We ran r2SCAN on GaFeMn4 (C2/m) (remark: doubtful) and found that its cell volume per atom is 13.3 Å³/atom.
When ordered Mo0.75W0.25S3 (P1) is calculated with r2SCAN, the density is 3.508 g/cm3, the average nearest-neighbor distance is 2.168 Å, the a-axis length is 5.790 Å, the unit-cell parameter b is 5.790 Å, the lattice constant c is 12.09 Å and the average first-shell bond length around the S site is 2.227 Å.
When NbScSr2O6 (Fm-3m) is calculated with PBEsol, the electron effective mass m* is 0.57 mₑ.
We ran PBEsol+SOC on vanadium dioxide(R) ([110] axis strained uniaxially by +2%) and found that its density of electronic states g(E) within roughly 0.2 eV on either side of the Fermi level is 0.529 states/eV per atom, its largest atomic spin magnetic moment is 1.061 μ_B and its largest orbital moment magnitude on any atom is 0.024 μ_B.
We ran r2SCAN on BAlNAs (R3m) and found that its cell volume per atom is 12.9 Å³/atom.
We ran r2SCAN on In4GaNAs4 (I-4) and found that its ΔH_f is -0.30 eV atom⁻¹.
We ran HSE06 on WSnS2Te2 (P-6m2) and found that its calculated energy band gap is 0.00 eV.
When TiRu4Pt (F-43m) is calculated with PBEsol (remark: without LO-TO splitting), the highest phonon wavenumber at q = 0 (without LO–TO splitting) is 351 cm⁻¹.
When Sn3Zn2O8 (C2/m) is calculated with PBEsol, the largest normal-mode wavenumber at the simulation cell's Brillouin-zone center is 653.0 cm⁻¹.
We ran PET-OMat-S (machine-learned potential) on CoScC2 (P4/nmm) and found that its cell volume per atom is 10.2 Å³/atom.
Experimentally, MgZn3O4 (alloy, P63mc) has a band gap of 3.83 eV (film, optical absorption). We ran HSE12 on MgZn3O4 (I4/mmm) and found that its calculated energy band gap is 3.61 eV.
We ran r2SCAN on Na2LaO6I (R-3) (+2% biaxial strain in the (11-20) plane) and found that its calculated minimum direct band gap is 3.401 eV.
When NiBaGe (P4/nmm) is calculated with r2SCAN, the intrinsic resistivity at 300 K is 40.6 micro-ohm cm.
We ran SOGGA on Pd3Co (P4/mmm) ((001) plane strained biaxially by +2%, remaining dimensions unchanged) (remark: without LO-TO splitting) and found that its highest phonon wavenumber at q = 0 (without LO–TO splitting) is 237 cm⁻¹.
We ran LDA on ZnZrTa (Cmme) and found that its density of electronic states g(E) within roughly 0.2 eV on either side of the Fermi level is 0.879 states/eV per atom.
We ran PBEsol on MgY3C (Pm-3m) and found that its bulk modulus is 69 GPa.
We ran PBEsol on NbZr2LaO8 (I-4) (remark: without LO-TO splitting) and found that its highest phonon wavenumber at q = 0 (without LO–TO splitting) is 777 cm⁻¹.
We ran HSE06 on Cs3RbPd2Te4 (C2) (remark: doubtful: it includes the strain energy of another functional's geometry) and found that its mixing enthalpy with respect to Immm Cs2PdTe2 and Immm Rb2PdTe2 is 2.578 meV atom⁻¹.
We ran MS1 on gallium niobate (GaNbO4) (P21212) and found that its ΔH_f is -2.36 eV atom⁻¹.
We ran PBEsol on VAl2AsO8 (F-43m) and found that its ε(0) is 12.0.
We ran r2SCAN on AlGa2InP4 (I-42m) and found that its cell volume per atom is 21.6 Å³/atom.
When Mg5Cu (P-62m) is calculated with LAK, the density of electronic states g(E) within roughly 0.2 eV on either side of the Fermi level is 0.256 states/eV per atom.
When PtSe (R3m) (+2% biaxial strain in the (0001) plane) is calculated with r2SCAN, the lowest optical phonon frequency at Γ (imaginary shown as negative) is 75.75 cm⁻¹.
We ran HISS+SOC on Al5PAsSb3 (Imm2) (pressure: 1 GPa) and found that its calculated minimum direct band gap is 1.554 eV.